Q: What does SevenNet-l3i5 (machine-learned potential) give for Mg2Rh (I4/mcm)?
A: The softest optical mode frequency at q = 0 (negative if unstable) is -75.83 cm-1.

Q: What does r²SCAN+SOC give for SnCd2LaGe (#107) (same cell size and shape as LaAg2SnGe)?
A: The average DOS within approximately ±0.2 eV of the Fermi level is 0.398 states/eV per atom.

Q: What does DFT (PBEsol) give for AlSi3C3N (#6)?
A: The E_form is -0.53 eV/atom.

Q: What does DFT (PBEsol) give for ZnNb2Sc (#123)?
A: The E_form is 0.01 eV/atom.

Q: What does WC give for Ga4Sr3 (#71)?
A: The calculated band-gap energy is 0.00 eV.

Task: estimate the GFN1-xTB (tight binding) result for Al8NP7 (#115).
Answer: G_VRH 37.32 GPa, Hill-averaged Young's modulus 95.28 GPa, elastic stiffness coefficient c11 128.3 GPa, elastic stiffness coefficient c12 32.90 GPa, elastic stiffness coefficient c13 54.12 GPa and elastic stiffness coefficient c33 101.1 GPa

Q: What does B1WC give for Rb3FrBr4 (#65)?
A: The calculated band-gap energy is 5.31 eV.

Q: What does r2SCAN meta-GGA give for ZnInY4 (#123) (same cell size and shape as Y4AuZn)?
A: The average distance from each atom to its closest neighbor is 3.141 Å and the mean In-site bond distance (CN = 8) is 3.235 Å.

Q: What does DFT-LDA give for GaMn2Re (#225)?
A: The average DOS within approximately ±0.2 eV of the Fermi level is 0.658 states/eV per atom and the average Fermi velocity is 2.658 10⁵ m/s.

Q: What does DFT (PBEsol) give for InIrFeZr (#216)?
A: The softest optical mode frequency at q = 0 (negative if unstable) is 172.7 cm-1.

Task: estimate the r2SCAN meta-GGA result for Sn2AlCuO6 (#146) (P = 16 GPa).
Answer: relative volume variation -7.365 %

Q: What does r2SCAN meta-GGA give for β-TeO3 (P = 6 GPa)?
A: The G_VRH is 125.3 GPa, the Hill-averaged Young's modulus is 292.0 GPa, the elastic stiffness coefficient c11 is 271.9 GPa, the elastic stiffness coefficient c12 is 5.05 GPa, the elastic stiffness coefficient c13 is 120.3 GPa and the elastic stiffness coefficient c33 is 345.4 GPa.

Q: What does DFT (PBEsol) give for Bi2Se3 (#11) (-4.5% (100) biaxial strain, out-of-plane dimension fixed) (remark: without LO-TO splitting)?
A: The ω_max(Γ) is 187 cm-1.
In experiments on unstrained Bi2Se3 (R-3m), the highest zone-centre phonon is 172.5 cm⁻¹ (Raman).

Task: estimate the PET-OMat-S (machine-learned potential) result for CoKTe2 (#160).
Answer: V/N 26.9 A^3/atom

Task: estimate the r²SCAN+SOC result for Ag2Au4YLa5 (#107).
Answer: E_form -0.68 eV/atom

Task: estimate the DFT (PBEsol) result for Ir7Ni (#225).
Answer: bulk modulus B0 362 GPa